Calculations on the (110) surface of InGa2N3 (space group Cmc21) (9.9 Å film) with DFT (PBEsol) yield a surface energy of 1.7 J/m2.

Calculations on ε-Au$_3$In with DFT (PBE) yield a lattice constant a of 4.799 Å, a lattice constant b of 6.042 Å, a lattice constant c of 5.253 Å, a density of 15.39 g/cm³, a mean distance to the nearest neighbour of 2.962 Å and a shortest distance between two atoms of 2.958 Å. When it is measured, a = 4.746, b = 5.864, c = 5.168 Å (X-ray diffraction, on the paper's own axes).

Calculations on a free-standing 2D crystal of BiAsSeTe$_2$ (space group R3m, rhombohedral) (number of layers: 1) with DFT-LDA yield a calculated band gap of 0.8 eV.

Calculations on a thin film exposing the (100) face of lithium vanadium oxyfluoride (Li$_2$VO$_2$F) (thickness: approx. 9 Å, indexing: ordered cell, substitution: Ni for outermost V) with DFT (PBEsol) yield a work function of 3.8 eV.